ZrBr3 (P63/mcm): calculated and measured properties

Formation energy
- measured: -636 kJ/mol, or -1.648 eV/atom (formation enthalpy, hexagonal, 298 K)
- measured: -632 kJ/mol, or -1.64 eV/atom (formation enthalpy, hexagonal)
- calculated, r2SCAN+rVV10: -1.582 eV/atom
- calculated, r2SCAN+D4: -1.6 eV/atom

Lattice constant c
- measured: 6.32 Å (β-TiCl3 type, X-ray diffraction)
- calculated, PBE+D3(BJ): 6.176 Å
- calculated, r2SCAN+D3(BJ): 6.204 Å

Lattice constant a
- measured: 6.728 Å
- calculated, r2SCAN+D3(BJ): 6.77 Å
- calculated, PBE+D3(BJ): 6.718 Å

Density
- measured: 4.52 g/cm³ (hexagonal)
- calculated, r2SCAN+rVV10: 4.49 g/cm³
- calculated, r2SCAN+D4: 4.34 g/cm³
- calculated, r2SCAN+D3(BJ): 4.463 g/cm³